Calculated properties

Crystal & Symmetry & experiment & Theory & Remark & Heat of formation [eV/atom] \\
\hline
cubic LiZn13 & No. 226 & - & SevenNet-l3i5 (machine-learned potential) & - & -0.03 \\
tetragonal nickel monoaluminide (NiAl) & No. 129 & NiAl (Pm-3m): formation enthalpy -117.6 kJ/mol (298 K) & DFT (PBE) & doubtful: it includes the strain energy of another functional's geometry & -0.41 \\
trigonal Ni3AuAg2 & No. 164 & - & DFT (PBE) & - & 0.21 \\
hexagonal AgCuGa2O4 & No. 187 & - & MACE-MPA-0 (machine-learned potential) & - & -1.42 \\
In5Sn & R32 & - & PET-MAD-S 1.6 (machine-learned potential) & - & 0.05 \\
CuFe & P-6m2 & CuFe (alloy, Fm-3m): formation enthalpy 25.99 kJ/mol (DSC heat of decomposition into Fe and Cu) & DFT (PBE) & doubtful: it includes the strain energy of another functional's geometry & 0.19 \\
trigonal BaHg2SnO5 & No. 156 & - & r²SCAN+D3(BJ) & - & -1.05 \\
monoclinic ordered Sc0.875Al0.125N & No. 12 & - & DFT (PBEsol) & - & -1.94 \\